Calculated properties

PtSrBa in F-43m
functional: r2SCAN meta-GGA
mean atomic volume: 35.7 A^3/atom

B₂TeSe in P-3m1
functional: HSE06+D3
mean atomic volume: 17.8 A^3/atom

PtNa₂C₂ in P-3m1
functional: r2SCAN+rVV10
mean atomic volume: 17.7 A^3/atom

KCuTe in P-6m2
functional: r2SCAN+rVV10
mean atomic volume: 28.1 A^3/atom
experiment: KCuTe (P63/mmc): volume 28.57 Å³/atom (diffraction)